Simulation summary

| Compound | Space group | System | Theory | Result | observed |
|---|---|---|---|---|---|
| rutile-type zirconia | P4$_2$/mnm, No. 136 | - | a calculation of effective masses (r²SCAN on HSE06's structure, without spin-orbit coupling) | energy separation between the CBM and the opposite-spin conduction band edge 0.00 eV; energy of the next band above the CBM at the same k-point, relative to the CBM 0.00 eV; smallest separation ΔE$_{min}$ to the next band for near-edge hole states 0.52 eV; smallest principal effective mass of holes 1.88 m₀; hole effective mass in the heaviest direction 2.09 m₀; absolute VBM offset between spin channels 0.00 eV | - |
| rock-salt calcium oxide | - | start: r²SCAN | GW (G₀W₀@r²SCAN) | calculated bandgap 6.45 eV | band gap 6.9 eV (rocksalt) |
| copper metavanadate | P-1, No. 2 | - | r²SCAN+U | shear modulus μ 28 GPa; tensile modulus 69 GPa | - |
| Ti$_2$V$_2$C$_3$ | C2/m, No. 12 | - | r2SCAN | r2SCAN plasma frequency 3.42 eV; electrical resistivity of a square nanowire 8 nm wide at room temperature (r2SCAN) 28.1 micro-ohm cm; r2SCAN electron-phonon resistivity at 77 K in the Ziman approximation 0.98 micro-ohm cm; electron momentum relaxation time at room temperature (Drude model) 21.6 fs; temperature coefficient of resistivity (TCR) due to electron-phonon scattering at room temperature, calculated with r2SCAN 0.493 % per K; r2SCAN electrical resistivity anisotropy ratio (max/min) 2.29 | - |
| CsGaS$_2$-mC16 | - | - | r2SCAN | bulk modulus B$_0$ 16 GPa | - |
| CoPO4 | Cc | - | r²SCAN+U | atomic volume 15.5 Å3/atom | - |
| LaAgO2 | R-3m | - | DD-RSH-CAM with spin-orbit coupling | calculated DD-RSH-CAM E$_g$(min. direct) − E$_g$(fundamental) 0.07 eV | - |
| NiGaSn | F-43m | - | r²SCAN, from the optical spectrum | Drude plasma frequency 7.40 eV | - |
| Sr$_3$Co(CN)$_3$ | P6$_3$/m, No. 176 | - | derived from AMSET without the carriers' screening of phonons (r²SCAN's bands fitted to HSE06's, with spin-orbit coupling), and from the phonons' Boltzmann equation (r²SCAN) | maximum p-type thermoelectric figure of merit at 600 K (κ$_L$ scaled from 300 K) 0.138 | - |
| Ba$_2$Zn$_3$In$_5$ | Ibam, No. 72 | (321) facet | r2SCAN | surface energy 0.73 J m-2 | - |
| Ti4Rh7Si6 | Im-3m | temperature: 300 | self-consistent phonons (a learned potential corrected by r²SCAN, on DFT's structure as the potential relaxed it when warm) | lowest static phonon frequency in the supercell at room temperature (SCPH, r2SCAN-corrected potential) 49 cm⁻¹; lowest static phonon frequency among unit-cell-doubling modes at room temperature from SCPH using an r²SCAN-corrected interatomic potential 49 cm⁻¹; static frequency of the lowest-lying zone-centre optic mode at room temperature by SCPH with an interatomic potential corrected to the r2SCAN level 58 cm⁻¹; anharmonicity measure σ including zero-point motion at room temperature from SCPH with an r2SCAN-corrected potential 0.19; equilibrium volume at room temperature (SCPH, r2SCAN-corrected MLIP) 14.26 Å3/atom; vibrational contribution to the free energy at room temperature by SCPH with an interatomic potential corrected to the r2SCAN level 4.6 meV/atom | - |
| Ta3GaC2 | P63/mmc | - | r2SCAN | atomic volume 13.1 Å3/atom | - |
| Na$_2$Cu$_5$Si$_4$O$_{14}$ | P-1, No. 2 | - | r²SCAN+U | shear modulus μ 42 GPa; tensile modulus 104 GPa | - |
| Zr$_5$Ge$_4$ | P4$_1$2$_1$2, No. 92 | (110) facet | r2SCAN | surface energy 1.65 J m-2 | - |
| magnesium boron nitride | P6$_3$cm, No. 185 | - | r2SCAN | atomic volume 12.4 Å3/atom | Mg3BN3 (P63/mmc): volume 12.46 Å³/atom (diffraction) |
| Ba$_2$Zn | I4/mmm, No. 139 | - | linear response in r²SCAN | electron-phonon interaction constant λ 0.49 | - |